Calculated properties

Within DFT-HSE06, Sr8Sb4H2O in I4/mmm is found to have a calculated band gap of 1.6 eV. Within DFT-r2SCAN, FeGeSe2 in Aem2 is found to have a calculated band gap of 0.3 eV. Within PBEsol with the coupling to phonons, Ir3Si in I4/mcm is found to have an electronic specific heat coefficient γ of 9.96 mJ/(mol K²). Ba2Pb in I4/mmm was studied in r2SCAN+rVV10, where its calculated band gap equals 0.0 eV. CLiY in P4/nmm was studied in DFT-HSE06, where its heat of formation equals 0.0 eV atom⁻¹. 2H-S2Ta in P63/mmc was studied in r2SCAN, from the Fermi surface, where its average plasma frequency ωp equals 3.08 eV. When S2Ta (P63/mmc) is measured, the plasma energy is 2.98 eV (single crystal, in the basal plane, in-plane reflectivity). Within DFT-r2SCAN, Be12Sc in I4/mmm is found to have a heat of formation of -0.1 eV atom⁻¹. Within HSE06+D3, KSbZn in P4/nmm is found to have a net magnetization of 0.0 μB/atom.